formula, symmetry, method, remark, result, lab value
rubidium (Rb), "Im-3m, no. 229", DFT (PBEsol), from a calculation that gave no moduli, elastic modulus C11 3.3 GPa; elastic modulus C12 2.8 GPa; elastic modulus C13 2.8 GPa; elastic modulus C33 3.3 GPa; elastic modulus C44 2.1 GPa; elastic modulus C66 2.1 GPa, "C11 3.42 GPa (6 K), C12 2.5 GPa (cubic, single crystal, 170 K), C44 1.7 GPa (bcc, 298 K)"
Au3O2(CO3)2, "P2_1/c, no. 14", r²SCAN shifted to the HSE06 gap, -, "linear absorption coefficient (direct transitions, 589 nm) 30 per μm", -